Fe3Ga2, (10-11)-cut slab, approximately 8 Å thick, with Ru on the outermost Fe sites | HSE06 | net magnetic moment 1.44 μB/atom
TlFeBr3 in Pnma, (001) surface, 7.5 Å film | HSE06 | net magnetic moment 0.80 μB/atom
Fe3Ir8 in C2/m | PBEsol+SOC | net magnetic moment 0.63 μB/atom
Ca2CoWO6 in Fm-3m | r2SCAN | net magnetic moment 0.30 μB/atom
GdFe2B2 in I4/mmm, (101) surface, 13.4 Å film | PBEsol | net magnetic moment 1.83 μB/atom
VMoS2Se2 in Cm | HSE06+D3(BJ) | net magnetic moment 0.17 μB/atom
KMoPO5Cl in P4/nmm, (100) face, thickness t = 9.7 Å | HISS | net magnetic moment 0.11 μB/atom
NbCr in Pm-3m, (110) face, thickness t = 4.3 Å | HSE06 | net magnetic moment 1.01 μB/atom
CoNi3Cu2 in P3m1, (11-20) face, thickness t = 4.9 Å | r2SCAN | net magnetic moment 0.70 μB/atom
Rh4Ni3Ge in I4/mmm, (100) face, thickness t = 3.8 Å | HSE03 | net magnetic moment 0.77 μB/atom
MnIr3Al2 in P-3m1, (10-10) face, thickness t = 11.0 Å | r2SCAN | net magnetic moment 0.70 μB/atom
WCo3, (100)-cut slab, ~8 Å thick ({0001} of the parent hexagonal lattice) | PBEsol | net magnetic moment 0.43 μB/atom
MnCuGa in P-62m, (10-10) face, thickness t = 14.1 Å | r2SCAN | net magnetic moment 1.28 μB/atom
TlMnCl3 in Pnma, (001) surface, 14.4 Å film | HSE06 | net magnetic moment 1.00 μB/atom
Pt8Ni in I4/mmm, (100) face, thickness t = 12.3 Å | r2SCAN | net magnetic moment 0.33 μB/atom
Co2Cu5Al in Pmm2 | PBEsol | net magnetic moment 0.24 μB/atom
β-RbCrCl3, (100) face, thickness t = 12.0 Å | HISS (remark: not the ground state) | net magnetic moment 0.80 μB/atom
MnFeNiGa in F-43m, (110) surface, 4.0 Å film | HSE06 | net magnetic moment 1.96 μB/atom
Co2B in I4/mcm | PBEsol | net magnetic moment 0.61 μB/atom; vs lab value: saturation moment per atom 0.5222 μB (single crystal, easy-axis spontaneous magnetization from Arrott-Belov plots)
Sr2MnReSi2 in P-4m2 | LDA | net magnetic moment 0.42 μB/atom
Tl2ReBr6 in C2/m, ultrathin sheet, 1 monolayer | r²SCAN+rVV10+SOC (remark: not the ground state) | net magnetic moment 0.33 μB/atom
V2Pd5 in C2/c, (110) face, thickness t = 8.7 Å | PBEsol | net magnetic moment 0.19 μB/atom
ScFe4P2 in P42/mnm, (001) face, thickness t = 5.3 Å | HSE06 | net magnetic moment 1.58 μB/atom
V6WO12 in R-3 | r²SCAN+rVV10 | net magnetic moment 0.63 μB/atom
Mg3La2Co2 in C2/m | r2SCAN | net magnetic moment 0.23 μB/atom
CaMnIrGe2 in I-4m2 | HSE06 | net magnetic moment 0.68 μB/atom
Cs2UI5Br in I4mm | r2SCAN | net magnetic moment 0.22 μB/atom
wolframite-type FeVO4 in P2/c, (001) face, thickness t = 9.5 Å | LDA (remark: not the ground state) | net magnetic moment 0.80 μB/atom
Ti2Cr2CuTe8 in Imm2 | PBEsol | net magnetic moment 0.45 μB/atom
RaMnSbF in P4/nmm | HSE06 (remark: not the ground state) | net magnetic moment 1.24 μB/atom
MnFe in P-6m2, (11-20) surface, 6.1 Å film | N12 (remark: doubtful) | net magnetic moment 0.73 μB/atom
UPtAl in P-62m | HSE06 | net magnetic moment 0.78 μB/atom; vs lab value: saturation moment per atom 0.46 μB (magnetisation along the easy c axis)